Calculated properties

GeSe$_{6}$Sn$_{2}$ (space group R-3, no. 148), freestanding sheet, 3L by MS2 => CBM depth below vacuum 5.38 eV
SnPtS3Se (space group Ima2), neutral Se-on-S antisite (next to 2 Pt and 1 Sn), 24-atom cell, from the pure elements by DFT-PBE => energy of formation 0.09 eV
N$_{2}$NbTi (space group P-6m2, no. 187), (11-20) surface, film thickness 4.4 Å by DFT-PBE (remark: doubtful: it includes the strain energy of another functional's geometry) => surface energy γ 2.79 J m-2
GaInO$_{14}$Sc$_{2}$Si$_{4}$ (space group C2, no. 5) by SevenNet-l3i5 (machine-learned potential) => volume per atom 11.7 Å³/atom
C$_{4}$MoTaV$_{2}$ (space group C2/m, no. 12) by DFT-r2SCAN => E$_{form}$ -0.45 eV/atom
As$_{2}$BGa (space group R3m, no. 160), (11-20) surface, film thickness 11.2 Å by DFT-PBE => average nearest-neighbor distance ⟨d$_{NN}$⟩ 2.173 Å, slab thickness between the outermost nuclei 10.41 Å, minimum nearest-neighbour distance 2.058 Å
O$_{8}$Ti$_{3}$Zr (space group Cm, no. 8), N atom occupying an O lattice site (site 1 of 8), substituted fraction x = 1/24 by DFT-PBEsol => net spin magnetization integrated over the cell 1 μ_B
MgZn2CdO4 (space group Pm) by MACE-MPA-0 (machine-learned potential) => bulk modulus 98 GPa
cubic BaZrO3 (space group Pm-3m), neutral Ba interstitial, 40-atom cell by DFT-PBEsol (remark: doubtful) => net spin magnetization integrated over the cell 0.222 μ_B, maximum local spin moment 0.017 μ_B
Be$_{2}$NbSi$_{2}$Y (space group P-3m1, no. 164), neutral interstitial B, biaxially strained by +2% in the (0001) plane (ordered-cell indices), supercell of 24 atoms, chemical potentials of the pure elements by DFT-PBEsol => energy of formation 1.28 eV
AgIO$_{4}$ (space group I-42m, no. 121), Te atom occupying an I lattice site, (001) biaxial strain ε$_{∥}$ = -1% (ordered-cell indexing), 25% Te by DFT-PBE (remark: doubtful) => net spin magnetization integrated over the cell 0.000 μ_B, maximum local spin moment 0.000 μ_B
SSeW (space group Cm, no. 8), freestanding sheet, 1L nanosheet by HSE06@PBE => calculated E$_{gap}$ 2.23 eV [measured: SSeW (P3m1): optical gap = 1.9 eV (film, 1 layer, 0 K, photoluminescence)]
PtSiZr (space group Pnma, no. 62), (0 0 1) surface, film thickness 18.8 Å by rev-vdW-DF2 => E$_{vac}$ − E$_{F}$ 4.19 eV
HfZrTiN3 (space group P3m1), As substituting for N (next to 3 Hf and 3 Zr), 1 in 12 by SCAN => density of states within about 0.4 eV of the Fermi energy 0.367 states/eV per atom
S$_{3}$SeVW (space group P3m1, no. 156), neutral Se vacancy, supercell size: 24 atoms by DFT (LDA) => density of states within about 0.4 eV of the Fermi energy 0.476 states/eV per atom, DOS spin polarization near E$_{F}$ -6.55 %, net spin magnetization integrated over the cell 1.13 μ_B, maximum local spin moment 0.252 μ_B
GeO$_{4}$Si (space group Cmmm, no. 65), Sb atom occupying a Ge lattice site, substituted fraction x = 1/4 by PBEsol+D3 (remark: doubtful: it includes the strain energy of another functional's geometry) => energy of substitution 3.61 eV
Hf$_{6}$InN$_{8}$Zr (space group Fm-3m, no. 225) by DFT-PBEsol => crystal density 12.49 g cm⁻³, average nearest-neighbor distance ⟨d$_{NN}$⟩ 2.255 Å, length of lattice vector a 9.039 Å, avg. distance from Zr to its 6 NNs 2.273 Å, avg. distance from In to its 6 NNs 2.246 Å
Al$_{5}$Zn$_{2}$ (space group C2/m, no. 12) by DFT-PBEsol => density of states within about 0.4 eV of the Fermi energy 0.386 states/eV per atom
Ga$_{3}$O$_{6}$Sc (space group R3, no. 146) by MS2 (remark: doubtful: it includes the strain energy of another functional's geometry) => E$_{form}$ -2.30 eV/atom
ClP$_{15}$Th$_{6}$Y$_{2}$ (space group Cm, no. 8) by optB88-vdW (remark: doubtful: the average over energy may be far from the value at the Fermi level itself, and can even change the other way) => density of states within about 0.4 eV of the Fermi energy 0.187 states/eV per atom
AuNiSb$_{2}$ (space group P-3m1, no. 164), (11-20) surface, film thickness 6.3 Å by DFT-PBE => surface energy γ 0.67 J m-2
HfSi$_{2}$Ti, (010)-oriented film, slab thickness of about 10 Å, surface indexed in the ordered cell by DFT-PBEsol => E$_{vac}$ − E$_{F}$ 4.00 eV
SSeTi$_{2}$ (space group Imm2, no. 44), neutral S vacancy, 32-atom host supercell, chemical potentials taken from the elemental phases by rev-vdW-DF2 (remark: doubtful: it includes the strain energy of another functional's geometry) => energy of formation 5.02 eV
Ge$_{2}$Ru$_{2}$Th (space group I4/mmm, no. 139), neutral Ru-on-Th antisite defect, supercell size: 25 atoms by DFT-r2SCAN => average displacement of first-nearest-neighbor atoms away from the defect site 0.010 Å, largest host-atom relaxation distance 0.167 Å
delta-H$_{2}$Ti, Bi atom occupying a Ti lattice site, substituted fraction x = 1/8 by DFT-PBEsol (remark: doubtful: the average over energy may be far from the value at the Fermi level itself, and can even change the other way) => density of states within about 0.4 eV of the Fermi energy 0.493 states/eV per atom
O$_{4}$PbSn$_{3}$ (space group Amm2, no. 38) by PBE+D3(BJ) => E$_{form}$ -1.33 eV/atom
2H-CSi (space group P6$_{3}$mc, no. 186), N atom occupying a C lattice site, substituted fraction x = 1/18 by DFT-r2SCAN (remark: doubtful) => net spin magnetization integrated over the cell 0.162 μ_B, maximum local spin moment 0.005 μ_B
AlAs$_{3}$GaIn, (11-20)-oriented film, approximately 8 Å thick, indexed in the ordered unit cell, with P on the outermost As sites by DFT-PBE => CBM depth below vacuum 3.91 eV
Hf$_{3}$O$_{8}$Zr (space group Cmmm, no. 65), (1 0 0) surface, film thickness 6.8 Å by r²SCAN+D3(BJ)-ATM => ionization potential (IP) 7.74 eV
GeS, freestanding sheet by MS2 => calculated E$_{gap}$ 1.88 eV
HO$_{5}$PZn$_{2}$ (space group P-1, no. 2) by HSE06@PBE => calculated E$_{gap}$ 5.38 eV
OSSr$_{2}$ (space group R-3m, no. 166), (11-20) surface, film thickness 5.9 Å by DFT-PBEsol => surface energy γ 0.88 J m-2